First-principles data

Q: What does CHGNet 0.3.0 (machine-learned potential) give for monoclinic AsLa2O8Ta [Cm, No. 8] (-3% biaxial strain parallel to (001))?
A: The volume is 13 Å³ per atom.

Task: estimate the BLYP result for hcp La [P63/mmc].
Answer: volume 41 Å³ per atom
In the lab, La (Fm-3m) shows a volume of 37.03 Å³/atom (diffraction).

Q: What does CHGNet 0.3.0 (machine-learned potential) give for Ir2Co3 [Immm] (-0.75% biaxial strain in the (001) plane)?
A: The volume is 12 Å³ per atom.

Task: estimate the MS2 result for trigonal Al2As3Ga [P3m1, No. 156] (under uniaxial strain of +1.6% in the [1-100] direction).
Answer: volume 23 Å³ per atom